Computed values

hexagonal-diamond Ge, +0.75% (0001) biaxial strain
functional: Tersoff (force field)
remark: without LO-TO splitting
highest optical phonon frequency at Γ: 328 cm-1
observed: unstrained Ge (4-layer polytype, P63/mmc): highest zone-centre phonon = 299 cm⁻¹ (powder, Raman)

AlAs, -3% (001) biaxial strain
functional: PBE0@PBE
computed E_g (direct): 3.354 eV
observed: unstrained AlAs (zincblende, F-43m): smallest direct gap = 3.03 eV (300 K, excitonic gap, high impurity content, photoluminescence)

ZnGeN2 [P3m1]
functional: PET-OMat-S (machine-learned potential)
total energy with respect to the P21/c structure: 112.7 meV per atom

PtSi [No. 198]
functional: DFT (r2SCAN)
electronic density of states near the Fermi level (within about 0.2 eV): 0.175 states/eV per atom

Li3Bi [P63/mmc]
functional: GW (G0W0@PBEsol)
computed E_g (direct): 1.436 eV

Ti2NiCu [No. 11]
functional: PET-OMat-S (machine-learned potential)
lowest q = 0 optical phonon frequency ν_opt (minus sign if imaginary): 112.9 cm-1

In3Ga [Cmmm], at 4 GPa
functional: DFT (LDA)
remark: without LO-TO splitting
highest optical phonon frequency at Γ: 148 cm-1

Na6CSe [No. 187]
functional: revTPSS
remark: doubtful: it includes the strain energy of another functional's geometry
formation energy from the elements: 0.08 eV per atom

ZrTa2VN4 [No. 65], P = 3 GPa
functional: DFT-PBE
remark: doubtful
net magnetic moment μ: 0.04 Bohr magnetons per atom

SrZn2Ge2 [I4/mmm], at 0.5 GPa
functional: r2SCAN+D3(BJ)
electronic density of states near the Fermi level (within about 0.2 eV): 0.176 states/eV per atom

ordered WS1.25Se0.75 [No. 6], +1% (001) biaxial strain
functional: r2SCAN+D3(BJ)
average volume per atom: 19.3 Å³/atom

Zn4SSe3 [Cm], Cm order with 46% unlike pairs
functional: DFT (r2SCAN)
ΔE relative to the Cm ordered structure (42% unlike pairs): -0.726 meV per atom

Ga2TeSe [P3m1], -2.4% biaxial strain in the (0001) plane
functional: PBE+D3(BJ)
computed E_g (direct): 0.562 eV
observed: GaTe0.5Se0.5 (alloy, monoclinic, C2/m): band gap = 1.8 eV (nanostructure, photoluminescence)

Sn3SeS5, sheet
functional: DFT-PBE
computed energy gap: 1.43 eV

rock-salt SnSe [Fm-3m], +2% biaxial strain in the (001) plane, other dimensions held
functional: DFT (r2SCAN)
computed energy gap: 0.00 eV
observed: unstrained SnSe (phase not stated): band gap = 0.9 eV (indirect, bulk)

CdZnS2 [R3m]
functional: DFT-PBE
bulk modulus B_0: 59 GPa

CuAu-ordered Ga0.5Al0.5N
functional: rSCAN
computed energy gap: 3.37 eV

Mg2MnGaAl2 [No. 12]
functional: DFT-PBE
average volume per atom: 16.8 Å³/atom

ordered Ta0.5Nb0.5N [No. 187], -1.2% (0001) biaxial strain
functional: DFT-PBE
electronic density of states near the Fermi level (within about 0.2 eV): 0.065 states/eV per atom
E(ε) − E(0): 7.771 meV per atom
mean biaxial stress (tension positive): -9.389 GPa

ordered Mg0.5Zn0.5O [No. 8], ordering with Cm symmetry, 44% of pairs unlike
functional: hybrid DFT (HSE06)
remark: doubtful: it includes the strain energy of another functional's geometry
ΔE relative to the Cm ordered structure (56% unlike pairs): 1.049 meV per atom

ZrIr4Ag [No. 216]
functional: SevenNet-l3i5 (machine-learned potential)
Hill shear modulus: 49.49 GPa
VRH-averaged elastic modulus E: 138.7 GPa
elastic stiffness c11: 264.7 GPa
elastic stiffness c12: 217.5 GPa
elastic stiffness c44: 80.82 GPa

NbOBrI, free-standing 2D crystal, -1.5% equibiaxial in-plane strain
functional: HSE06@PBE
electron affinity: 3.92 eV

SnSiO4 [Cmmm]
functional: DFT-PBE
remark: doubtful
m_h* (harmonic average over directions): 1.379 mₑ

CuFe [No. 166]
functional: MACE-MPA-0 (machine-learned potential)
elastic stiffness c44: 45.22 GPa
ν_H: 0.341
polycrystalline P-wave velocity: 4.963 km s⁻¹
transverse acoustic velocity v_T in polycrystalline form: 2.439 km s⁻¹
Debye temperature from elastic wave velocities: 356.7 K